r²SCAN run on Cs₃In₂I₅ (No. 12) finished: volume = 51.7 Å³/atom
LDA run on PtAu (No. 123), 3/3 superlattice finished: volume = 15.6 Å³/atom
r2SCAN+SOC run on ZrNbCu₂Si₄ (No. 99) finished: volume = 14.7 Å³/atom
optB88-vdW run on BaMgPtGe₂ (No. 119) finished: volume = 22.7 Å³/atom
BEEF-vdW run on L12 CrPt3 (Pm-3m), -0.75% biaxial strain in the (001) plane finished: volume = 15.2 Å³/atom [expt.: unstrained CrPt3 (Pm-3m): volume = 14.52 Å³/atom (diffraction)]
r²SCAN run on Ba₂SrPbPt₂O₆ (No. 8), biaxially strained by +0.8% in the (010) plane finished: volume = 16.8 Å³/atom
optB86b-vdW run on YPt₃P (No. 99), biaxially strained by -3% in the (001) plane finished: volume = 16.8 Å³/atom
r²SCAN run on Cu₃TaS₂Te₂ (No. 35), external pressure of 6 GPa finished: volume = 20.9 Å³/atom
PET-OMat-S (machine-learned potential) run on CoRh7 (Fm-3m) (remark: not the ground state) finished: volume = 13.7 Å³/atom
rVV10 run on GaB₂N₂As (No. 156) finished: volume = 12.1 Å³/atom
SevenNet-0 (machine-learned potential) run on Ba2Bi2O2TeS2 (C2/m) finished: volume = 28.6 Å³/atom
HSE06 run on B20 FeSi, biaxially strained by +1% in the (001) plane finished: volume = 10.7 Å³/atom
mBEEF run on Nb2VAu (P4/mmm) finished: volume = 16.4 Å³/atom
HISS run on Ba₂Ca₂Au₄As₃P (No. 8), external pressure of 2 GPa finished: volume = 23.5 Å³/atom
CHGNet 0.3.0 (machine-learned potential) run on GeS₂ (No. 152), biaxially strained by +0.75% in the (0001) plane finished: volume = 23.5 Å³/atom [expt.: unstrained GeS2 (I-42d): volume = 22.88 Å³/atom (diffraction)]
HSE06 run on Au₆LiAg (No. 65) finished: volume = 17.1 Å³/atom
PET-OMAD-S (machine-learned potential) run on wurtzite BeO (P63mc) finished: volume = 6.9 Å³/atom [expt.: volume = 6.90 Å³/atom (diffraction)]
MS1 run on LaAgF₄ (No. 123) finished: volume = 16.3 Å³/atom
PET-OMAD-S+D3(BJ) (machine-learned potential) run on Ga₅BP₆ (No. 25) finished: volume = 17.9 Å³/atom
PBEsol run on NiMoF6 (R-3) finished: volume = 12.7 Å³/atom
HSE12+SOC run on η-AuSn₄ (No. 68), -0.8% axial strain in the [001] direction finished: volume = 25.0 Å³/atom [expt.: unstrained AuSn4 (Aea2): volume = 24.84 Å³/atom (diffraction)]
r²SCAN run on Zn₃STe₂ (No. 44) finished: volume = 25.3 Å³/atom
r2SCAN+SOC run on Zr₂TaRu₆Al₃ (No. 65) finished: volume = 15.1 Å³/atom
mBEEF run on YCuOS (No. 129), external pressure of 5 GPa finished: volume = 14.5 Å³/atom